{"compound": "A15 Nb3Ge", "space_group": "Pm-3n", "method": "BLYP", "ΔHf [eV per atom]": -0.2}
{"compound": "cubic strontium difluoride", "space_group": "Fm-3m", "method": "r²SCAN", "bulk modulus B0 [GPa]": 74, "experimental value": "bulk modulus 70 GPa (cubic, polycrystal, 293 K)"}
{"compound": "tetragonal silver gallium disulfide", "method": "rVV10", "elastic modulus C33 [GPa]": 72.1, "elastic modulus C44 [GPa]": 21.7, "elastic modulus C66 [GPa]": 30.0, "experimental value": "C33 75.1 GPa (chalcopyrite), C44 24.1 GPa (chalcopyrite, Brillouin scattering), C66 30.8 GPa (tetragonal, single crystal, 298 K)"}
{"compound": "trigonal EuMg2Sb2", "space_group": "P-3m1", "system": "at the r2SCAN+rVV10 geometry", "method": "r2SCAN0", "computed band gap Eg [eV]": 1.9}
{"compound": "orthorhombic magnesium thioindate", "space_group": "Imma", "system": "single point on the r2SCAN geometry", "method": "G0W0 from r2SCAN", "computed band gap Eg [eV]": 2.3}
{"compound": "orthorhombic TlHgCl3", "space_group": "Pnma", "method": "r2SCAN+rVV10", "E_coh [eV per atom]": 2.43}
{"compound": "orthorhombic CsGdHgSe3", "space_group": "Cmcm", "method": "LAK", "mean atomic volume [Å³ per atom]": 34, "experimental value": "volume 30.58 Å³/atom (153 K, diffraction)"}
{"compound": "CdI2-type vanadous chloride", "space_group": "P-3m1", "method": "B3LYP", "remark": "it relaxed far from the starting structure; in its own antiferromagnetic order", "net magnetization [μB per atom]": 0.0}
{"compound": "monoclinic Na2ZnGe2S6", "space_group": "Cc", "method": "optB88-vdW", "lattice constant a [Å]": 7.249, "length of lattice vector b [Å]": 12.423, "unit cell dimension c [Å]": 11.536, "lattice parameter β [degrees]": 99.89}
{"compound": "monoclinic antimony telluride iodide", "space_group": "C2/m", "method": "GGA-PBE", "mean atomic volume [Å³ per atom]": 40, "experimental value": "volume 34.63 Å³/atom (diffraction)"}
{"compound": "tetragonal Ba2ZrS4", "space_group": "I4/mmm", "system": "at the r2SCAN+rVV10 geometry", "method": "DD-RSH-CAM with spin-orbit coupling", "computed smallest valence-to-conduction band separation at the same k-point [eV]": 1.87}
{"compound": "cubic potassium iodide", "space_group": "Fm-3m", "method": "rev-vdW-DF2", "lattice constant a [Å]": 7.025, "experimental value": "a = 7.049 Å (diffraction)"}
{"compound": "monoclinic NaSb", "space_group": "P2_1/c", "method": "r2SCANh", "mean atomic volume [Å³ per atom]": 30, "experimental value": "volume 29.80 Å³/atom (diffraction)"}
{"compound": "matlockite-type BaClF", "space_group": "P4/nmm", "method": "LAK", "ΔHf [eV per atom]": -3.7}
{"compound": "trigonal antimony(III) iodide", "method": "HSE06+D3", "computed smallest valence-to-conduction band separation at the same k-point [eV]": 2.58, "experimental value": "band gap 2.2 eV"}
{"compound": "hexagonal niobium diboride", "method": "HSEsol", "lattice constant a [Å]": 3.088, "unit cell dimension c [Å]": 3.267, "experimental value": "a = 3.1, c = 3.31 Å (C32)"}
{"compound": "delafossite copper(I) chromite", "method": "B3LYP", "computed smallest valence-to-conduction band separation at the same k-point [eV]": 3.85, "experimental value": "smallest direct gap 3.24 eV (powder, 295 K, diffuse reflectance)"}
{"compound": "rhombohedral thallium bismuth ditelluride", "space_group": "R-3m", "method": "LDA", "mean atomic volume [Å³ per atom]": 33}
{"compound": "GdIn3", "space_group": "Pm-3m", "method": "BLYP", "mean atomic volume [Å³ per atom]": 28}
{"compound": "Heusler Mn2VGa", "space_group": "Fm-3m", "method": "LDA", "net magnetization [μB per atom]": 0.5, "experimental value": "saturation moment per atom 0.415 μB (L2_1)"}
{"compound": "triclinic LiAl(PO4)(OH)", "space_group": "P-1", "method": "r2SCAN+D3", "mean atomic volume [Å³ per atom]": 9, "experimental value": "volume 8.90 Å³/atom (diffraction)"}
{"compound": "corundum-type V2O3", "space_group": "R-3c", "method": "revPBE", "mean atomic volume [Å³ per atom]": 10, "experimental value": "volume 9.88 Å³/atom (diffraction)"}
{"compound": "bcc elemental iron", "space_group": "Im-3m", "method": "GGA-PBE", "net magnetization [μB per atom]": 2.2, "experimental value": "saturation moment per atom 2.22 μB (from saturation magnetisation)"}
{"compound": "hexagonal Fe2Mo3O8", "space_group": "P6_3mc", "system": "geometry optimized at the r²SCAN+U level", "method": "r2SCANh", "computed smallest valence-to-conduction band separation at the same k-point [eV]": 1.31, "experimental value": "band gap 1.08 eV (300 K, ellipsometry)"}
{"compound": "gamma′-Fe4N", "space_group": "Pm-3m", "method": "vdW-DF3-opt2", "lattice constant a [Å]": 3.752, "experimental value": "a = 3.795 Å (antiperovskite, bulk)"}
{"compound": "Th3P4-type La3S4", "method": "vdW-DF2", "net magnetization [μB per atom]": 0.0}
{"compound": "triclinic KSbSe2", "space_group": "P-1", "method": "HSE06+D3", "lattice constant a [Å]": 6.286, "length of lattice vector b [Å]": 6.295, "unit cell dimension c [Å]": 12.227, "unit-cell parameter α [degrees]": 99.65, "lattice parameter β [degrees]": 99.00, "lattice angle γ [degrees]": 103.14}
{"compound": "orthorhombic Ba3Tb2P4S16", "space_group": "Pbcn", "method": "LDA", "ΔHf [eV per atom]": -1.2}
{"compound": "cubic Nd3Te4", "space_group": "I-43d", "method": "revTPSS", "mean atomic volume [Å³ per atom]": 30, "experimental value": "volume 29.95 Å³/atom (diffraction)"}
{"compound": "double perovskite Ba2YbTaO6", "method": "BLYP", "spin moment per Yb atom [Bohr magnetons]": 0.84}
{"compound": "orthorhombic caesium thiocyanate", "space_group": "Pnma", "method": "revPBE+D3", "isotropic modulus of rigidity [GPa]": 3.43, "isotropic Young's modulus [GPa]": 9.27, "polycrystalline Poisson's ratio ν": 0.352, "elastic modulus C11 [GPa]": 16.6, "elastic modulus C12 [GPa]": 4.8, "elastic modulus C13 [GPa]": 12.3}
{"compound": "α-Bi2O3", "space_group": "P21/c", "system": "on the r2SCAN structure", "method": "G0W0 from PBE", "computed band gap Eg [eV]": 3.4, "experimental value": "band gap 2.85 eV (α, monoclinic)"}